- InAl4Sb5 (R3m), (11-20) surface, 8.9 Å film: DFT (PBE) conduction band minimum below the vacuum level 4.00 eV
- BiGeScTe4, neutral antisite Bi on the Sc sublattice in a sheet, 28-atom simulation cell: DFT (PBEsol) (remark: doubtful) conduction band minimum below the vacuum level 4.67 eV
- Janus SnSSe (P3m1), sheet, 2 layers: HSE06@PBE (remark: doubtful) conduction band minimum below the vacuum level 4.85 eV
- AISe (AgInSe2) (P3m1, No. 156), (11-20) facet, film thickness 8.6 Å: DFT (PBEsol) conduction band minimum below the vacuum level 4.71 eV
- InN6Sc5(100) surface (C2/m, No. 12), film thickness 14.3 Å: optB88-vdW conduction band minimum below the vacuum level 3.61 eV
- 2H-carborundum(10-10) surface (P63mc, No. 186), film thickness: 13.4 Å, termination: H: DFT (PBE) conduction band minimum below the vacuum level 2.30 eV
- AlInN2(11-20) surface (P3m1, No. 156), film thickness 6.6 Å: PBE+D3(BJ) conduction band minimum below the vacuum level 4.25 eV
- rutile SnO2 (P42/mnm), (001) surface, 6.4 Å film: PBE0@PBE conduction band minimum below the vacuum level 5.48 eV [measured: SnO2 (rutile, P42/mnm): electron affinity 4.5 eV (approximate, from conduction band minimum versus vacuum)]
- aluminium arsenide (AlAs), (110) facet, film thickness 8.0 Å: vdW-DF conduction band minimum below the vacuum level 3.87 eV [measured: AlAs (zincblende, F-43m): electron affinity 3.5 eV (298 K)]
- wurtzite ZnSe (P63mc), (10-10) surface, 3.4 Å film: PBE+U conduction band minimum below the vacuum level 3.31 eV [measured: ZnSe (F-43m): electron affinity 4.09 eV (300 K)]
- R-diniobium pentoxide(100) surface, film thickness 6.4 Å: HSE06@PBE conduction band minimum below the vacuum level 3.10 eV [measured: Nb2O5 (phase not stated): electron affinity 4.25 eV (from conduction band minimum versus vacuum)]
- BiSbTe3 (P21/m), sheet, 1 layer: PBE+D3(BJ) conduction band minimum below the vacuum level 4.24 eV
- ferroelectric lithium metatantalate(11-20) surface, film thickness 5.1 Å: DFT (PBE) conduction band minimum below the vacuum level 2.36 eV
- HgTe2Zn(11-20) surface (R3m, No. 160), film thickness 11.1 Å: DFT (PBEsol) conduction band minimum below the vacuum level 4.12 eV
- α-SnO (P4/nmm), sheet, 4 layers: rev-vdW-DF2 conduction band minimum below the vacuum level 3.94 eV [measured: SnO (P4/nmm): electron affinity 3.8 eV (printed film about 4 nm thick, UPS)]
- GeSiN2O (P21), (100) surface, 9.6 Å film: PBE+D3(BJ) conduction band minimum below the vacuum level 3.95 eV
- TaIrSi2 (Pmn21), (100) surface, 4.1 Å film: DFT (PBEsol) conduction band minimum below the vacuum level 4.66 eV
- zinc monoxide (ZnO), (11-20) facet, film thickness 9.9 Å: hybrid DFT (HSE06) conduction band minimum below the vacuum level 4.41 eV [measured: electron affinity 4.38 eV ((11-20) face)]
- gallium monoarsenide (GaAs), (110) facet, film thickness 8.0 Å: DFT (PBEsol) conduction band minimum below the vacuum level 4.05 eV [measured: electron affinity 4.07 eV (single crystal, (110) face, photoelectric threshold minus gap)]
- AlCdInO4(11-20) surface (R3m, No. 160), film thickness 8.4 Å: hybrid DFT (HSE06) conduction band minimum below the vacuum level 4.32 eV
- lithium scandium oxide (LiScO2) (P41212, No. 92), (001) facet, film thickness 9.9 Å: DFT (PBEsol) conduction band minimum below the vacuum level 1.58 eV
- CdPbTe2(11-20) surface (R-3m, No. 166), film thickness 8.8 Å: DFT (PBE) conduction band minimum below the vacuum level 4.17 eV
- AlB3N3P(010) surface (Cm, No. 8), film thickness 4.2 Å: HSE06@PBE conduction band minimum below the vacuum level 4.34 eV
- LuO3Sc, (001) film, approximately 12 Å thick, indexed in the ordered unit cell, with S on the outermost O sites: DFT (PBE) conduction band minimum below the vacuum level 4.16 eV
- Bi2GeTe4, sheet, +1% in-plane biaxial strain: DFT (r2SCAN) (remark: doubtful) conduction band minimum below the vacuum level 4.84 eV
- ZnGeAs2 (R3m), (11-20) surface, 8.0 Å film: DFT (r2SCAN) conduction band minimum below the vacuum level 4.70 eV [measured: ZnGeAs2 (chalcopyrite, I-42d): electron affinity 4.2 eV]
- 3R-tungsten(IV) sulfide, sheet, 1 monolayer: DFT (LDA) conduction band minimum below the vacuum level 3.96 eV
- bismuth sulphide (Bi2S3), sheet: DFT (PBEsol) conduction band minimum below the vacuum level 5.48 eV
- SSeTi, sheet: DFT (PBE) conduction band minimum below the vacuum level 5.73 eV
- arsenolamprite (arsenic), sheet, 3L: DFT (LDA) conduction band minimum below the vacuum level 4.41 eV
- 2H delafossite copper aluminum dioxide(11-20) surface, film thickness 5.8 Å: DFT (PBE) conduction band minimum below the vacuum level 3.31 eV
- Ga2AlP3 (Imm2), (100) surface, 7.7 Å film: SCAN conduction band minimum below the vacuum level 4.24 eV